First-principles data

We ran GGA-PBE on the (001) face of Sr2CuO4 (strontium copper oxide) (space group I4/mmm, No. 139) (film thickness 6.0 Å) and found that its vacuum work function is 3.64 eV.
When a two-dimensional crystal of 1T-platinum diselenide (1 ML) is calculated with SevenNet-l3i5 (machine-learned potential) (remark: doubtful: it includes the strain energy of another functional's geometry), the heat of formation is -0.39 eV/atom.
We ran GGA-PBE on the (101) face of CoPtSi4 (cobalt platinum silicide) (space group P4/mmm, No. 123) (film thickness 6.4 Å) and found that its specific surface energy is 1.03 J/m2.
When CoPt2Si6 (space group Immm) is calculated with SevenNet-l3i5 (machine-learned potential), the heat of formation is -0.47 eV/atom.
When As1 In4 P2 Sb1 (space group R3m, No. 160) is calculated with SevenNet-0 (machine-learned potential), the heat of formation is -0.17 eV/atom.
We ran GGA-PBEsol on Mg5Zn2Se7 (magnesium zinc selenide) (space group Immm, No. 71) and found that its average volume per atom is 19.7 Å³/atom.
When a two-dimensional crystal of Mo2 S1 Se2 Te1 (space group P21/m, No. 11) (N = 2 layers) is calculated with r²SCAN, the electron affinity is 4.13 eV.
When an ordered In0.6Ga0.4As(100) slab (space group Imm2, No. 44) (film thickness 4.2 Å) is calculated with SevenNet-l3i5 (machine-learned potential), the specific surface energy is 0.39 J/m2.
When Co1 Ni1 O6 Ti1 Zr1 (space group R3, No. 146) is calculated with CHGNet 0.3.0 (machine-learned potential), the G_VRH is 39.26 GPa, the Hill Young's modulus EH is 105.9 GPa, the elastic constant C11 is 197.6 GPa, the elastic constant C12 is 112.3 GPa, the elastic constant C13 is 78.79 GPa and the elastic constant C33 is 144.3 GPa.
We ran r²SCAN+rVV10 on a (11-20) film of InGaPAs (about 8 Å thick (on the ordered crystal's own axes), with N for the outermost As) and found that its computed bandgap is 1.30 eV.
We ran PET-OMat-S (machine-learned potential) on a neutral Ga vacancy in NaGaSe2 (space group I4/mcm) (32-atom cell, from the pure elements) and found that its formation energy is 4.13 eV.
When fcc silver is calculated with RPBE, the average volume per atom is 18.6 Å³/atom. In experiments on it, the volume is 17.06 Å³/atom (diffraction).
We ran MACE-MPA-0+D3(BJ) (machine-learned potential) on Hf1 Mg2 O10 Ti2 Zr1 (space group Cm, No. 8) and found that its bulk modulus B is 146 GPa.
We ran GGA-PBE on a lead(II) fluoride(111) slab (space group Fm-3m, No. 225) (film thickness 6.9 Å) and found that its average nearest-neighbor distance ⟨dNN⟩ is 2.449 Å, its height difference between the highest and lowest nuclei in the film is 4.728 Å and its minimum distance between any two atoms is 2.404 Å.
When ordered In0.5Ga0.5Se (space group Cm, No. 8) is calculated with MACE-MPA-0+D3(BJ) (machine-learned potential) (remark: doubtful: it relaxed to a cell whose proportions differ from the given one's by over 8%), the heat of formation is -0.48 eV/atom.
We ran GGA-PBEsol on a manganese ditelluride(001) slab (space group Pa-3, No. 205) (film thickness 12.6 Å) and found that its average nearest-neighbor distance ⟨dNN⟩ is 2.567 Å, its height difference between the highest and lowest nuclei in the film is 11.54 Å and its minimum distance between any two atoms is 2.540 Å.
When a neutral niobium vacancy (V_Nb) (site 2 of 4) in ordered NbAs0.25P0.75 (space group Cm, No. 8) (pure-element reservoirs, 24-atom supercell) is calculated with AM05 (remark: doubtful: it includes the strain energy of another functional's geometry), the formation energy is 4.71 eV.
When Ge2 O6 Ti1 (space group C2, No. 5) is calculated with PBE+U, the GeO2–TiO2 mixing energy (P3121 endmembers as reference) is -8.355 meV atom⁻¹.
We ran r²SCAN+rVV10 on neutral yttrium on the scandium site (Y_Sc) in Y3Sc4InN8 (yttrium scandium indium nitride) (space group Pmmm, No. 47) (pure-element reservoirs, 32-atom supercell) and found that its formation energy is 0.21 eV.
When ordered Sb2Se1.5Te1.5 (space group Pm, No. 6) is calculated with PBE+D3(BJ), the lattice constant a is 11.66 Å, the cell parameter along the b axis is 4.110 Å and the unit-cell edge length c is 12.21 Å.
When W4SeTe7 (space group Pm) is calculated with optB86b-vdW (remark: doubtful: it includes the strain energy of another functional's geometry), the heat of formation is -0.10 eV/atom.
We ran GGA-PBEsol on P2 S2 Se1 Y4 (space group P-42m, No. 111) (remark: doubtful: it includes the strain energy of another functional's geometry) and found that its heat of formation is -1.29 eV/atom.
We ran GGA-PBEsol on MgCdZnO3 (space group Imm2) and found that its G_VRH is 29.99 GPa, its Hill Young's modulus EH is 83.18 GPa, its νH is 0.387, its longitudinal wave speed cL in a polycrystal is 5.554 km/s and its polycrystalline shear wave velocity is 2.387 km/s.
We ran GGA-PBEsol on the (010) face of TiTaSi4 (titanium tantalum silicide) (space group Amm2, No. 38) (film thickness 7.1 Å) and found that its specific surface energy is 2.00 J/m2.
We ran GGA-PBE on an Al1 As1 P1 Tl1(010) slab (space group Pm, No. 6) (film thickness 10.4 Å) and found that its specific surface energy is 0.42 J/m2.
We ran PBEsol+D3(BJ) on a corundum-type indium(III) oxide(0001) slab (space group R-3c, No. 167) (film thickness 4.9 Å) and found that its electron affinity is 4.44 eV. Experiment gives In2O3 (Ia-3) an electron affinity of 4.45 eV.
When tantalum diboride (space group Cmmm, No. 65) is calculated with rSCAN, the average volume per atom is 9.1 Å³/atom. Experimentally, TaB2 (P6/mmm) has a volume of 8.90 Å³/atom (diffraction).
When Br5 Cd3 Cl1 (space group Cm, No. 8) is calculated with LDA, the heat of formation is -1.35 eV/atom.
When ordered GaTe0.75S0.25 (space group Cm, No. 8) is calculated with r²SCAN+D3(BJ), the average volume per atom is 28.2 Å³/atom.
When a neutral oxygen vacancy (V_O) (site 1 of 2) in Cr1 Cu1 O1 S1 (space group Pm, No. 6) (periodic cell with 32 atoms) is calculated with LDA, the total magnetic moment per cell is 0.000 μB and the maximum spin magnetic moment on a single atom is 2.588 μB.
We ran r²SCAN on neutral titanium on the zirconium site (Ti_Zr) (site 2 of 2) in HfZr2TiSi4 (hafnium zirconium titanium silicide) (space group Pm, No. 6) (pure-element reservoirs, 32-atom supercell) and found that its formation energy is 0.42 eV.
We ran BLYP on a neutral carbon vacancy (V_C) (site 5 of 6) in C6 Si5 Sn1 (space group P3m1, No. 156) (pure-element reservoirs, 48-atom supercell) (remark: doubtful: it includes the strain energy of another functional's geometry) and found that its formation energy is 4.07 eV.